DFT results

Calculations on L10 manganese aluminum with GGA-PBE yield a largest atomic moment of 2.33 μB, a magnetisation of 1.03 T, a size of the spin polarisation at Fermi level of 36 % and a lead of parallel spins over the best other order of 2 meV per magnetic atom. In experiments on MnAl (phase not stated), the saturation magnetisation is 0.704 T. In experiments on MnAl (τ, P4/mmm), the ordered moment is 1.94 μB (for Mn). With r2SCAN+rVV10, we obtain for MnNi3Be4 in P4/mmm a largest atomic moment of 2.92 μB, a magnetisation of 0.00 T, a size of the spin polarisation at Fermi level of 0.0 % and a lead of parallel spins over the best other order of -11 meV per magnetic atom. With r²SCAN, we obtain for Mn3Pt5Zn2 in P4/m, tetragonal a largest atomic moment of 4.03 μB, a magnetisation of 0.00 T, a size of the spin polarisation at Fermi level of 0.0 % and a lead of parallel spins over the best other order of -142 meV per magnetic atom. With r2SCAN+U, we obtain for Fe2O(AsO4) in P21/c a largest atomic moment of 3.70 μB, a magnetisation of 0.00 T and a lead of parallel spins over the best other order of -88 meV per magnetic atom. Calculations on V2F5 in C2/c with r2SCAN+rVV10 yield a largest atomic moment of 1.86 μB, a magnetisation of 0.71 T, a size of the spin polarisation at Fermi level of 100 % and a lead of parallel spins over the best other order of 9 meV per magnetic atom. Calculations on FeCl3 (ferric chloride) in P6_3/mcm, hexagonal with r2SCAN+rVV10 yield a largest atomic moment of 3.93 μB, a magnetisation of 0.00 T and a lead of parallel spins over the best other order of -34 meV per magnetic atom. Experimentally, FeCl3 (R-3) has an ordered moment of 4.3 μB (for Fe, 4.2 K, neutron diffraction). Calculations on CoRuSe4 in P2_1/c, monoclinic with r²SCAN yield a largest atomic moment of 1.20 μB, a magnetisation of 0.11 T, a size of the spin polarisation at Fermi level of 97 % and a lead of parallel spins over the best other order of 13 meV per magnetic atom. Calculations on LiTiVO4 in Imma with r2SCAN+U yield a largest atomic moment of 1.51 μB. With r2SCAN+rVV10, we obtain for Mn2O6SbSc in P2_1/c, monoclinic a largest atomic moment of 4.13 μB, a magnetisation of 0.00 T and a lead of parallel spins over the best other order of -25 meV per magnetic atom. As measured, Mn2O6SbSc (R3) has an ordered moment of 4.62 μB (for Mn, 4 K, neutron powder diffraction). Calculations on Cs2FeO5P in Ama2, orthorhombic with r2SCAN+U yield a largest atomic moment of 3.66 μB, a magnetisation of 0.00 T and a lead of parallel spins over the best other order of -241 meV per magnetic atom. Calculations on Co2O5Sr2 in Pbam, orthorhombic with r2SCAN+U yield a largest atomic moment of 2.74 μB, a magnetisation of 0.00 T and a lead of parallel spins over the best other order of -99 meV per magnetic atom. In experiments on SrCoO2.5 (Ima2), the ordered moment is 3.12 μB (for Co, give or take 0.13, the larger of two, on the octahedral site, at 10 K, by neutron diffraction, on a powder). Calculations on F2OTc in Cc, monoclinic with r2SCAN+rVV10 yield a largest atomic moment of 1.20 μB, a magnetisation of 0.00 T and a lead of parallel spins over the best other order of -347 meV per magnetic atom.